trigonal Al₂BN₂Sb (space group P3m1) by rev-vdW-DF2 => atomic volume 13 Å³ per atom
cubic VCd₃ (space group Pm3̄m), using the NbCd₃ cell parameters by LDA => density of states N(E) averaged over approximately E_F ± 0.2 eV 0.748 states/eV per atom, ⟨v_F⟩ 2.753 10⁵ m/s, largest local spin magnetic moment μ_spin 0.000 μB
rhombohedral CoPtGeSi₃ (space group R3m) by PBEsol (remark: without LO-TO splitting) => highest optical phonon frequency at Γ 367 cm⁻¹
cubic GeP₂ (space group Pa3̄) by r2SCAN => density of states N(E) averaged over approximately E_F ± 0.4 eV 0.223 states/eV per atom
tetragonal PtPd₆Au (space group P4/mmm) by EAM (force field) => atomic volume 15 Å³ per atom
rhombohedral ordered AsGaS₁.₅Te₁.₅ (space group R3m), -1% biaxial strain parallel to (0001) by r2SCAN+rVV10 => strain along the (0001) plane normal 0.997 %
hexagonal Ni₃N (space group P6₃22), +1% biaxial strain parallel to (101̄0) by r2SCAN+rVV10 => computed E_gap 0.0 eV
C14H10N4O4 (space group P-1), at 1 GPa by r2SCAN+D3(BJ) => effective mass of electrons 3.16 m_0
L10 RhMn (space group P4/mmm), using the PtMn cell parameters by MS2 => net magnetization 0.0 Bohr magnetons per atom
tetragonal MnCoFe₂ (space group P4/mmm), +1.5% uniaxial deformation along [001] by MS0 => density of states N(E) averaged over approximately E_F ± 0.2 eV 0.658 states/eV per atom, ⟨v_F⟩ 3.295 10⁵ m/s, spin polarization P close to the Fermi level -16.07 %, largest local spin magnetic moment μ_spin 2.669 μB
CaIrO3-type Al₂O₃, under 6 GPa by HSE06 => atomic volume 8 Å³ per atom; vs experiment: Al2O3 (R-3c) at ambient pressure: volume 8.53 Å³/atom (diffraction)
monoclinic Sc₂O₃ (space group C2/m), under +1.2% shear between [001] and [010] by PBEsol => computed E_g (direct) 3.898 eV; vs experiment: unstrained Sc2O3 (Ia-3): optical gap 5.65 eV (polycrystal, Tauc analysis of the UV absorption edge)
rhombohedral Cr₃S₄ (space group R3̄), under 2 GPa by SevenNet-0 (machine-learned potential) => atomic volume 17 Å³ per atom; vs experiment: Cr3S4 (C2/m) at ambient pressure: volume 15.71 Å³/atom (diffraction)
C24H56BiI9N4 (space group P-1) by PET-MAD-S 1.6 (machine-learned potential) => enthalpy of formation -0.3 eV atom⁻¹
rhombohedral La₂SiBr₂ (space group R3̄m) by rVV10 => computed E_gap 0.3 eV
trigonal TlGeS₃ (space group P3̄1m) by rev-vdW-DF2 => elastic stiffness constant C44 6.32 GPa, polycrystalline Poisson's ratio ν (Hill average) 0.296
monoclinic ordered Ta₁.₅Nb₀.₅O₅ (space group Cm), -1.6% biaxial strain parallel to (001) by HSE06 => a-axis lattice constant 7.543 Å, lattice constant b 7.571 Å, c lattice constant 6.842 Å, theoretical density 7.034 g cm⁻³, avg. NN distance r_NN 1.899 Å, minimum first-shell distance around O 1.863 Å
trigonal ordered Sr₀.₂₅Ca₀.₇₅Au (space group P3m1) by PET-OMat-S (machine-learned potential) => elastic stiffness constant C44 9.93 GPa, polycrystalline Poisson's ratio ν (Hill average) 0.410, speed of sound (longitudinal, polycrystalline) 2.323 km s⁻¹, isotropic aggregate V_S 0.905 km s⁻¹, Debye temperature from elastic wave velocities 97.47 K
rhombohedral Ag₂MoBr₆ (space group R3̄), +1% uniaxial deformation along [112̄0] by PBEsol+DMFT => maximum long-time d-shell magnetic moment in the paramagnetic phase 2.191 μB, largest instantaneous d-shell magnetic moment 2.619 μB
monoclinic MgSiSe₃ (space group C2/c) by PBEsol => atomic volume 23 Å³ per atom
Ca3SiO (space group Pnma), -2.25% uniaxial strain along [100] by MACE-MPA-0 (machine-learned potential) => E(ε) − E(0) 3.698 meV per atom, uniaxial stress (+ tensile, − compressive) -2.448 GPa
monoclinic SnTeS₄ (space group P2/m), under +1.5% shear between [100] and [010] by GW (G0W0@r2SCAN) => computed E_g (direct) 1.810 eV
rhombohedral SrMnO₃ (space group R3̄c), opposite spins on successive (0001) layers by HSE06 => atomic volume 11 Å³ per atom; vs experiment: SrMnO3 (P63/mmc): volume 11.64 Å³/atom (diffraction)
triclinic C₄Cl₄S₃ (space group P1̄) by CAM-B3LYP => computed E_g (direct) 6.119 eV